Calculated properties

r2SCAN, of the electrons alone, at long wavelengths predicts that Li$_2$CuAlAs$_2$ (space group Ibam) has a birefringence of 0.598 and a refractive index of 3.140.
r2SCAN, of the electrons alone, at long wavelengths gives CsAlGeS4 (space group I-4) a birefringence of 0.206 and a refractive index of 1.926.
r2SCAN, of the electrons alone, at long wavelengths predicts that potassium hexafluoroantimonate(V) (KSbF$_6$) (space group Ia$\bar{3}$) has a birefringence of 0.000 and a refractive index of 1.395.
r2SCAN, of the electrons alone gives lead diiodide (PbI$_2$) (space group Pnma) a birefringence of 0.236 and a refractive index of 2.619. As measured, PbI2 (P-3m1) has a refractive index of 2.7.
r2SCAN, of the electrons alone, at long wavelengths predicts that sodium hexafluorophosphate (NaPF$_6$) (space group Fm$\bar{3}$m) has a birefringence of 0.000 and a refractive index of 1.289.
r2SCAN, of the electrons alone, at long wavelengths gives PbGa$_2$GeS$_6$ (space group P1) a birefringence of 0.149 and a refractive index of 2.470.
r2SCAN, of the electrons alone, at long wavelengths predicts that Al2TeSe4 (space group I4/m) has a birefringence of 0.638 and a refractive index of 2.828.
r2SCAN, of the electrons alone, at long wavelengths gives RbBr$_2$ (space group I4/mmm) a birefringence of 0.997 and a refractive index of 1.946.
r2SCAN, of the electrons alone, at long wavelengths predicts that AgInSn$_2$S$_4$ (space group C2/m) has a birefringence of 0.359 and a refractive index of 3.324.
r2SCAN, of the electrons alone, at long wavelengths predicts that Li$_2$Si$_5$O$_{11}$ (space group C2) has a birefringence of 0.024 and a refractive index of 1.489.
HSE06, of the electrons alone, at long wavelengths gives α-silver aluminum oxide a birefringence of 0.100 and a refractive index of 2.206.
r2SCAN, of the electrons alone predicts that KCu3Se2 (space group P-3m1) has a birefringence of 0.518 and a refractive index of 2.438.
r2SCAN, of the electrons alone, at long wavelengths predicts that lithium tetrafluoroberyllate (Li$_2$BeF$_4$) (space group Pnma) has a birefringence of 0.011 and a refractive index of 1.287. In experiments on Li2BeF4 (rhombohedral, R-3), the size of the birefringence is 0.006 and the refractive index is 1.3.
r2SCAN, of the electrons alone, at long wavelengths gives TaO$_2$(ClO$_2$) (space group P2$_1$) a birefringence of 0.524 and a refractive index of 2.019.
r2SCAN, of the electrons alone predicts that NaNbBr$_3$Cl$_5$ (space group P1) has a birefringence of 0.461 and a refractive index of 2.010.
r2SCAN, of the electrons alone gives LaI$_2$Br (space group Cmcm) a birefringence of 0.294 and a refractive index of 2.145.
r2SCAN, of the electrons alone, at long wavelengths predicts that Ba3 K2 P3 Rb1 (space group No. 38) has a birefringence of 0.053 and a refractive index of 2.657.
r2SCAN, of the electrons alone, at long wavelengths predicts that ordered W$_{0.5}$Mo$_{0.5}$O$_3$ (space group Pc) has a birefringence of 0.375 and a refractive index of 2.353.
r2SCAN, of the electrons alone, at long wavelengths predicts that tribasic sodium phosphate (Na$_3$PO$_4$) (space group Pmn2$_1$) has a birefringence of 0.004 and a refractive index of 1.475. In experiments on Na3PO4 (P-421c), the refractive index is 1.508 (at 589 nm, greatest principal value).
r2SCAN, of the electrons alone predicts that K$_6$PdTe$_2$ (space group Immm) has a birefringence of 0.066 and a refractive index of 1.992.
HSE06+D3, of the electrons alone, at long wavelengths gives molybdenum(IV) telluride (MoTe$_2$) (space group R3m) a birefringence of 0.970 and a refractive index of 4.070. Experimentally, MoTe2 (2H, P63/mmc) has a refractive index of 4.84 (at 1550 nm, in the basal plane, spectroscopic ellipsometry). Experimentally, MoTe2 (P63/mmc) has a size of the birefringence of 1.54 (roughly, negative, for light of 1,550 nm, by spectroscopic ellipsometry, on exfoliated multilayer flakes).
HSE06, of the electrons alone, at long wavelengths predicts that YBi$_3$O$_6$ (space group Ia$\bar{3}$) has a birefringence of 0.000 and a refractive index of 2.326.
r2SCAN, of the electrons alone, at long wavelengths predicts that KScSe$_2$ (space group R$\bar{3}$m) has a birefringence of 0.443 and a refractive index of 2.412.
r2SCAN, of the electrons alone, at long wavelengths gives Na3Cu3P2 (space group P-3m1) a birefringence of 0.962 and a refractive index of 2.878.